{"compound": "Ti4ON", "space_group": "I41md", "method": "r2SCAN+DMFT at 600 K with no U on the anions", "ratio of DMFT to DFT optical spectral weight up to 0.5 eV [%]": 92, "DMFT-calculated visible light transmission (VLT) through a 10 nm metal layer [%]": 25, "flat-surface solar absorptivity calculated by DMFT [%]": 45.3, "DMFT absorption coefficient at 5000 nm [per μm]": 33.9, "DMFT-calculated reflectivity R at λ = 5000 nm [%]": 89, "PM-phase bandgap Eg in the DMFT calculation of optical spectra [eV]": 0.0}
{"compound": "Sr2NbO4", "space_group": "I4/mmm", "method": "G0W0@r2SCAN", "G0W0 band narrowing at the Fermi level (r2SCAN starting point) [%]": 7, "G0W0 occupied bandwidth (r2SCAN starting point) [eV]": 1.44, "G0W0 quasiparticle weight at the Fermi level (r2SCAN starting point)": 0.579}
{"compound": "SrAu5Zn", "space_group": "I-4m2", "method": "DFT-r2SCAN", "degree of current spin polarization (negative when minority-spin dominated) [%]": 0.00, "min. plasma freq. over all directions [eV]": 4.18, "largest principal plasma frequency [eV]": 5.04, "electron mean free path–resistivity product λρ_0 [10⁻¹⁶ Ω m²]": 17.0, "resistivity × electron MFP, best axis [10⁻¹⁶ Ω m²]": 15.8, "worst-axis ρλ product [10⁻¹⁶ Ω m²]": 20.3}
{"compound": "La2ZnRhO6", "space_group": "P21/c", "system": "(100) slab", "method": "DFT-r2SCAN", "surface energy γ [J m-2]": 1.36}
{"compound": "Ni3Sn", "space_group": "Fm-3m", "method": "DFT-r2SCAN", "E_form [eV per atom]": -0.08, "measured": "Ni3Sn (P63/mmc): formation enthalpy -93.8 kJ/mol"}
{"compound": "gamma-LiFeO2", "method": "DFT-r2SCAN", "shear modulus [GPa]": 83, "Young's modulus E [GPa]": 208}
{"compound": "MgAl2GeN4", "space_group": "I-42m", "system": "(102) surface", "method": "DFT-r2SCAN", "surface energy γ [J m-2]": 2.26}
{"compound": "Zr2Mn3Ir", "space_group": "P63/mmc", "method": "DFT-r2SCAN", "theoretical density [g/cm^3]": 9.09, "energy above the convex hull of competing phases [meV per atom]": 20, "cohesive energy Ec [eV per atom]": 5.15, "DOS at the Fermi level [per eV per atom]": 0.72}
{"compound": "AcAu3Ga2", "space_group": "Pnma", "method": "DFT-r2SCAN", "net magnetic moment μ [μ_B/atom]": 0.00}
{"compound": "Zn2Sn2SbP3", "space_group": "C2", "method": "r2SCAN+rVV10", "net magnetic moment μ [μ_B/atom]": 0.00}
{"compound": "La5In2Te2", "space_group": "Cmce", "method": "r2SCAN+rVV10", "ratio of the second-largest to the largest principal plasma energy": 0.98, "solar absorptance of a flat surface [%]": 54, "T_vis (daylight, 10 nm thick film) [%]": 41, "Q_LSP (−ε′/ε″) at 633 nm": 0.01, "reflectance at 633 nm [%]": 46, "absolute reflectance anisotropy between polarizations at 633 nm [points]": 7}
{"compound": "ZnAl2SnP4", "space_group": "I-42m", "method": "DFT-r2SCAN", "shear modulus [GPa]": 47, "Young's modulus E [GPa]": 119}
{"compound": "Mg2V2O7", "space_group": "C2/c", "method": "DFT-HSE06", "computed Eg [eV]": 4.84}
{"compound": "ScInS3", "space_group": "I41/amd", "method": "an optimally tuned hybrid with spin-orbit coupling", "computed Eg [eV]": 2.86}
{"compound": "luzonite Ga3AlAs4", "method": "DFT-r2SCAN", "average volume per atom [A^3/atom]": 22.8}
{"compound": "Y2Rh3Ga5", "space_group": "Ibam", "system": "(101) slab", "method": "DFT-r2SCAN", "surface energy γ [J m-2]": 1.34}
{"compound": "bunsenite (NiO)", "method": "Meep, on r2SCAN+rVV10 with the gap of HSE06", "WGP extinction ratio at 193 nm [dB]": 24.5, "193 nm transmittance as a wire-grid polarizer [%]": 30}
{"compound": "In2AlAsSe3", "space_group": "P1", "method": "r2SCAN+rVV10", "bulk modulus B [GPa]": 40}
{"compound": "FeNiAs4", "space_group": "P2/m", "method": "DFT-r2SCAN", "shear modulus [GPa]": 85, "Young's modulus E [GPa]": 209}
{"compound": "CuAlTe2", "space_group": "I-42d", "method": "r2SCAN with the gap of HSE06, with independent particles", "thin-film extinction coefficient (k) at λ = 193 nm": 2.61, "index of refraction of the film at 193 nm": 2.17}
{"compound": "Ba2GeP2", "space_group": "P21/c", "method": "G0W0@r2SCAN", "G₀W₀ valence-band complexity factor": 1.1, "hole mass mh at the G_0W_0 level (min. over directions) [m₀]": 0.61, "G0W0 hole effective mass along the heaviest direction [m₀]": 2.94, "assured hole complexity factor (G0W0)": 1.1, "assured hole density-of-states effective mass (G0W0) [m₀]": 1.07}
{"compound": "DyMgPd", "space_group": "P-62m", "method": "DFT-r2SCAN", "average interband ε2 from 800 to 2500 nm": 43.2, "spectrally averaged (700–1350 nm) volume-normalised absorption of a small nanosphere in water [μm² per μm³]": 5.5, "spectrally averaged (400–700 nm) volume-normalised absorption of a small nanosphere in water [μm² per μm³]": 26.2}
{"compound": "La3NiAu3", "space_group": "R-3", "system": "(01-12) slab, spin-restricted", "method": "r2SCAN+rVV10", "surface energy γ [J m-2]": 1.04}
{"compound": "Sr2Ho3Se6", "space_group": "C2/m", "method": "linear response in r2SCAN", "total EPC strength": 0.20}
{"compound": "Y3ScO6", "space_group": "Ia-3", "method": "Boltzmann equation in the hybrid HSE06", "relative coherence contribution to the lattice thermal conductivity at 300 K (BTE, HSE06) [%]": 9.84, "max-to-min anisotropy ratio of the phonon thermal conductivity at 300 K from HSE06 BTE calculations": 1.00, "lattice thermal conductivity along the least conductive direction at 300 K (BTE, HSE06) [W m-1 K-1]": 8.34, "average phonon broadening relative to mode frequency at 300 K from the BTE with the HSE06 hybrid functional [%]": 1.81, "average lattice thermal conductivity at 300 K from the Boltzmann transport equation (HSE06) [W m-1 K-1]": 8.34, "directionally averaged HSE06 κL at 300 K with 20 nm grains [W m-1 K-1]": 3.05}
{"compound": "Sc4MgIn3", "space_group": "Pmma", "method": "DFT-r2SCAN", "E_form [eV per atom]": -0.45}
{"compound": "BaGa2Se4", "space_group": "Cccm", "method": "DFT-HSE06", "net magnetic moment μ [μ_B/atom]": 0.00}
{"compound": "Mg2AgAlPo4", "space_group": "I-42m", "method": "DFT-HSE06", "computed Eg^dir [eV]": 1.19}
{"compound": "CrAsS3", "space_group": "P-1", "method": "r2SCAN+rVV10", "shear modulus [GPa]": 21, "Young's modulus E [GPa]": 54}
{"compound": "La3BiTe2", "space_group": "Cmmm", "method": "r2SCAN, for the best-conducting or the mean polarisation", "remark": "above a zero of ε1 at 1.33 eV that is too damped to count", "first plasmon energy Ep (best-conducting or mean polarisation) [eV]": 10.40}
{"compound": "InAl2F9", "space_group": "P-3c1", "system": "temperature: 300, grain: 20", "method": "Boltzmann equation in r2SCAN", "mean κ_lat at T = 300 K obtained by solving the phonon Boltzmann equation with r2SCAN force constants [W m-1 K-1]": 4.93, "lowest directional κL at 300 K (r2SCAN, phonon BTE) [W m-1 K-1]": 4.02, "ratio of κL in the most conductive direction to that in the least conductive at 300 K (Boltzmann transport, r²SCAN)": 1.68, "average frequency-normalised phonon linewidth at 300 K (Boltzmann transport, r2SCAN) [%]": 1.94, "fraction of the phonon thermal conductivity carried by interband tunneling at 300 K (r2SCAN BTE) [%]": 10.88, "r2SCAN orientationally averaged lattice thermal conductivity κ_lat for 20 nm grains at 300 K [W m-1 K-1]": 2.51}
{"compound": "CdZn4Se5", "space_group": "I-4", "system": "temperature: 900, bands: hse06, carriers: electrons, doping: 19", "method": "AMSET without the carriers' screening of phonons (r2SCAN's bands fitted to HSE06's, with spin-orbit coupling)", "μn at 900 K from AMSET [cm²/Vs]": 92, "AMSET electron mobility along the second-best axis at 900 K [cm²/Vs]": 92, "fraction of electron scattering due to polar phonons in the pure crystal at 900 K [%]": 95, "intrinsic electron–polar-phonon scattering rate at 900 K [per ps]": 116.8, "electron drift mobility μ computed using AMSET at a carrier density of 10¹⁹ cm⁻³ and 900 K [cm²/Vs]": 76, "electrical conductivity at an electron concentration of 10¹⁹ cm⁻³ and 900 K (AMSET) [S/cm]": 122}